{"formula": "ordered InP₀.₆As₀.₄(112̄0) slab", "sg": "R3m, #160", "case": "thickness t = 4.2 Å", "lab value": "InP0.6As0.4 (alloy, F-43m): band gap = 0.93 eV (film, 4 K, photoluminescence)", "xc": "PBEsol+D3(BJ)", "calculated Eg [eV]": 1.72}
{"formula": "brucite-type H₂NiO₂", "case": "freestanding sheet, N = 4 layers", "xc": "rev-vdW-DF2", "largest single-site spin moment (m_max) [μ_B]": 1.587}
{"formula": "intermetallic FeCoPd₂", "sg": "Pmmm, #47", "xc": "EAM (force field)", "lowest zone-centre optic mode frequency (negative when imaginary) [cm-1]": 93.09}
{"formula": "intermetallic PtCu₄(001) slab", "sg": "Immm, #71", "case": "thickness t = 13.2 Å", "xc": "GGA-PBE", "calculated Eg [eV]": 0.00}
{"formula": "SnPtSe₃S", "case": "freestanding sheet", "xc": "GGA-PBEsol", "mean nearest-neighbour distance [Å]": 2.491, "thickness excluding van der Waals radii [Å]": 3.054, "lattice parameter a [Å]": 7.414, "b-axis length [Å]": 12.80, "S–neighbour distance averaged over the 3 closest atoms [Å]": 2.456, "Se–neighbour distance averaged over the 3 closest atoms [Å]": 2.608}
{"formula": "In4PAs2Sb", "sg": "Pmm2", "case": "neutral In vacancy (next to 2 As and 2 P), 32-atom cell", "xc": "WC", "remark": "doubtful", "total spin magnetic moment of the cell [μ_B]": 0.142, "largest single-site spin moment (m_max) [μ_B]": 0.009}
{"formula": "silicon", "case": "(001)-cut slab, approximately 10 Å thick", "xc": "optB88-vdW", "work function φ [eV]": 4.47}
{"formula": "ordered Ga₀.₈Al₀.₂Sb", "sg": "Imm2, #44", "xc": "MACE-MPA-0 (machine-learned potential)", "V/N [Å^3/atom]": 29.8}
{"formula": "zirconium tin platinum sulfide Zr₂SnPtS₈", "sg": "C2/m, #12", "xc": "GGA-PBE", "V/N [Å^3/atom]": 23.3}
{"formula": "WSSe", "sg": "Pm, #6", "xc": "PBE+D3(BJ)", "lattice parameter a [Å]": 5.567, "b-axis length [Å]": 3.216, "unit-cell parameter c [Å]": 12.49, "ρ [g cm⁻³]": 8.756, "mean nearest-neighbour distance [Å]": 2.449, "conventional unit cell angle β [deg]": 90.00}
{"formula": "rhombohedral lithium niobate(112̄0) slab", "sg": "R3c, #161", "case": "thickness t = 7.7 Å", "xc": "GGA-PBEsol", "surface formation energy [J/m^2]": 1.21}
{"formula": "ordered Cd₀.₂₅Zn₀.₇₅Se₀.₂₅S₀.₅Te₀.₂₅", "sg": "Pmm2, #25", "xc": "HSE06@PBE", "calculated Eg [eV]": 1.65}